First-principles data

Al5P2AsSb2 [Cm] by HSE06 -> volume per atom 24.1 Å³ per atom
Cd2Ca3Ge4 [No. 12] by SevenNet-0 (machine-learned potential) -> volume per atom 24.0 Å³ per atom
InAl3AsSb3 [P3m1] by HSE06 (remark: doubtful: it includes the strain energy of another functional's geometry) -> formation enthalpy -0.31 eV/atom
NbLuN2 [No. 194] by PBEsol -> G_VRH 188.2 GPa, modulus of elasticity (Hill average) 456.6 GPa, elastic constant C11 501.9 GPa, elastic constant C12 148.6 GPa, elastic constant C13 137.0 GPa, elastic constant C33 541.0 GPa
Mn4Fe2PtNi3 [P4mm] by LDA -> calculated Eg 0.00 eV
K2SiS3 [No. 12] by BLYP (remark: doubtful: it includes the strain energy of another functional's geometry) -> formation enthalpy -1.17 eV/atom
AlB2-type TaB2 [P6/mmm] by LDA -> volume per atom 8.8 Å³ per atom; vs measured: volume = 8.81 Å³/atom (diffraction)
Sc6AsS4 [No. 63] by SevenNet-l3i5 (machine-learned potential) -> formation enthalpy -1.63 eV/atom
SnCuSr [No. 194] by HSEsol -> frequency of the lowest Γ-point optical mode (negative values denote imaginary frequencies) 56.72 cm^-1
Al3Au4La [No. 123], on the lattice of LaAu4Ga3 by TM (remark: doubtful) -> electronic DOS in a window of about ±0.2 eV centered on the Fermi energy 0.536 states/eV per atom
Sn2InAg4Sb [No. 25] by PBEsol -> Debye temperature from elastic wave velocities 142.4 K
MnMgSi [No. 129] by LDA -> calculated Eg 0.00 eV
MnCu2Ga [P4/mmm] by PBEsol+DMFT (remark: not the ground state) -> calculated Eg 0.00 eV
InScLa2N [No. 123] by PET-OMat-S (machine-learned potential) -> bulk modulus B 73 GPa
In3GaSe4 [P3m1], -2.4% uniaxial strain along [11-20], other dimensions held by LDA -> electron effective mass 0.07 m₀
ferberite (FeWO4) [P2/c], +2.25% biaxial strain in the (001) plane by r2SCAN -> longest O bond length in the first coordination shell 2.147 Å, strain perpendicular to the (001) plane -1.642 %
CoRh2Se4 [C2/m], +5.4% shear strain between [001] and [010] by PBEsol+DMFT -> maximum long-time d-shell magnetic moment in the paramagnetic phase 0.504 μ_B, max. instantaneous d moment 1.464 μ_B, QP mass enhancement 1.437
ScInGaCoO6 [R3] by r²SCAN+rVV10 (remark: doubtful) -> electron effective mass 2.58 m₀
Ti3SnPb2O9 [No. 123], at 6 GPa by HSE06 -> calculated Eg (direct) 2.297 eV
VZrHfS6 [No. 8], spins alternating (010) planes by r²SCAN+D3(BJ) -> volume per atom 21.1 Å³ per atom
Na2BeSnP2 [P3m1] by PBEsol -> frequency of the lowest Γ-point optical mode (negative values denote imaginary frequencies) 51.09 cm^-1, average electronic part of the relative permittivity 9.519, static refractive index n(0) averaged over directions 3.085
HgF [No. 139], at 1 GPa by PET-OMat-S+D3(BJ) (machine-learned potential) -> frequency of the lowest Γ-point optical mode (negative values denote imaginary frequencies) 41.40 cm^-1
Pd3Ni3Ag2AuSn6 [R3], -2% biaxial strain in the (10-10) plane by r²SCAN+SOC -> electronic DOS in a window of about ±0.4 eV centered on the Fermi energy 0.333 states/eV per atom
NbTiW4CN5 [Pm] by r²SCAN-L (remark: doubtful: it includes the strain energy of another functional's geometry) -> formation enthalpy -0.74 eV/atom